formula	space group	system	functional	result	observed
B1 NbC	-	-	DFT (r2SCAN)	mass per unit volume 7.74 g cm⁻³; energy relative to competing phases 5 meV atom⁻¹; cohesive energy 7.66 eV/atom; electronic density of states at the Fermi level N(EF) 0.35 per eV per atom	density = 7.82 g/cm³ (cubic, 298 K), cohesive energy = 8.145 eV per atom (NaCl-type)
Zr3B4C	R-3m	-	PBEsol, at 300 K with vibrations	vibrationally corrected PBEsol equilibrium volume at 300 K 10.85 Å^3/atom	-
(NO2)H2F2(HF2)	C2/m	-	rev-vdW-DF2	magnetic moment per atom 0.00 μB per atom	-
LiBF4	I41/a	-	r2SCAN+rVV10	magnetic moment per atom 0.00 μB per atom	-
Ru3RhB6	P-6m2	compare: mixture	DFT (PBEsol)	Eg (PBEsol) 0.00 eV	-
wurtzite AlN	P63mc	-	time-dependent LDA	main peak position of the TDDFT energy-loss function 21.1 eV	-
RaAuH2	I4/mcm	-	r2SCAN+rVV10	atomic volume 18.5 Å^3/atom	-
Ag2AuI3	C2	-	hybrid DFT (HSE06)	calculated direct gap Eg^dir 2.95 eV	-
β-HfNCl	-	-	HSE06+D3	calculated direct gap Eg^dir 3.65 eV; mass per unit volume 7.66 g cm⁻³; energy relative to competing phases -141 meV atom⁻¹	smallest direct gap = 4.0 eV (powder, optical spectroscopy)
LaC6	P6/mmm	-	DFT (r2SCAN)	atomic volume 11.2 Å^3/atom	-
ZnAl2S4	I-4	-	hybrid DFT (HSE06)	calculated electronic band gap 4.29 eV	ZnAl2S4 (spinel, Fd-3m): band gap = 3.42 eV
NaAlI4	I41/a	-	r2SCAN+rVV10	mass per unit volume 3.70 g cm⁻³; cohesive energy 2.75 eV/atom	-